| Crystal | Space group | Functional | Result | experiment |
|---|---|---|---|---|
| CaNi12B6 | R-3m | r2SCAN | unscreened Drude plasma frequency ħω_p 3.29 eV; ħω of the lowest plasmon 13.24 eV; −ε′/ε″ (633 nm) 0.32; αs (opaque sample) 40 %; daylight transmittance of a 10 nm film 28 %; width of the hyperbolic region 0.00 eV | - |
| AgRh5S8 | F-43m, #216 | r2SCAN | unscreened Drude plasma frequency ħω_p 1.41 eV; ħω of the lowest plasmon 21.01 eV; αs (opaque sample) 57 %; daylight transmittance of a 10 nm film 30 %; interband ε2 averaged over 800–2500 nm 20 | - |
| IrTe2 | P-3m1 | r²SCAN+rVV10 | unscreened Drude plasma frequency ħω_p 5.02 eV; lowest unscreened intraband plasma energy over electric-field directions 3.98 eV; ħω of the lowest plasmon 8.69 eV; αs (opaque sample) 46 %; daylight transmittance of a 10 nm film 30 %; width of the hyperbolic region 0.00 eV | plasma energy 4.84 eV (single crystal, in the basal plane, 300 K, reflectance) |
| Hf8Rh3Ag | P4/mmm, #123 | r2SCAN | unscreened Drude plasma frequency ħω_p 3.62 eV; lowest unscreened intraband plasma energy over electric-field directions 2.14 eV; ħω of the lowest plasmon 13.52 eV; αs (opaque sample) 43 %; daylight transmittance of a 10 nm film 20 %; width of the hyperbolic region 0.00 eV | - |
| Sc4CS | Imma, #74 | r2SCAN | unscreened Drude plasma frequency ħω_p 2.44 eV; lowest unscreened intraband plasma energy over electric-field directions 2.12 eV; ħω of the lowest plasmon 14.06 eV; αs (opaque sample) 54 %; daylight transmittance of a 10 nm film 43 %; width of the hyperbolic region 0.00 eV | - |
| Ti2TaW | Imma, #74 | r2SCAN | unscreened Drude plasma frequency ħω_p 5.02 eV; lowest unscreened intraband plasma energy over electric-field directions 3.57 eV; ħω of the lowest plasmon 14.27 eV; −ε′/ε″ (633 nm) 0.11; αs (opaque sample) 39 %; daylight transmittance of a 10 nm film 26 % | - |
| La2Ni4Ge3Si | P-4m2, #115 | r2SCAN | unscreened Drude plasma frequency ħω_p 4.24 eV; lowest unscreened intraband plasma energy over electric-field directions 3.03 eV; ħω of the lowest plasmon 15.34 eV; αs (opaque sample) 44 %; daylight transmittance of a 10 nm film 34 %; width of the hyperbolic region 0.00 eV | - |
| MgAg6Ga | P-1 | r2SCAN | unscreened Drude plasma frequency ħω_p 6.55 eV; lowest unscreened intraband plasma energy over electric-field directions 6.38 eV; ħω of the lowest plasmon 7.48 eV; −ε′/ε″ (633 nm) 2.4; αs (opaque sample) 17 %; daylight transmittance of a 10 nm film 36 % | - |
| Ti2AuN | Cmcm, #63 | r2SCAN | unscreened Drude plasma frequency ħω_p 2.99 eV; lowest unscreened intraband plasma energy over electric-field directions 2.42 eV; ħω of the lowest plasmon 13.12 eV; αs (opaque sample) 43 %; daylight transmittance of a 10 nm film 22 %; width of the hyperbolic region 0.00 eV | - |
| Ta2NiB3 | Fmmm, #69 | r2SCAN | unscreened Drude plasma frequency ħω_p 3.27 eV; lowest unscreened intraband plasma energy over electric-field directions 2.98 eV; ħω of the lowest plasmon 21.59 eV; αs (opaque sample) 47 %; daylight transmittance of a 10 nm film 25 %; width of the hyperbolic region 0.00 eV | - |
| SrAu2In6 | P4/mmm, #123 | r2SCAN | unscreened Drude plasma frequency ħω_p 6.42 eV; lowest unscreened intraband plasma energy over electric-field directions 4.28 eV; ħω of the lowest plasmon 11.31 eV; −ε′/ε″ (633 nm) 1.4; αs (opaque sample) 18 %; daylight transmittance of a 10 nm film 18 % | - |
| Ce3Sn | Pm-3m | r2SCAN | unscreened Drude plasma frequency ħω_p 2.68 eV; ħω of the lowest plasmon 10.76 eV; −ε′/ε″ (633 nm) 0.07; αs (opaque sample) 40 %; daylight transmittance of a 10 nm film 21 %; interband ε2 averaged over 800–2500 nm 47 | - |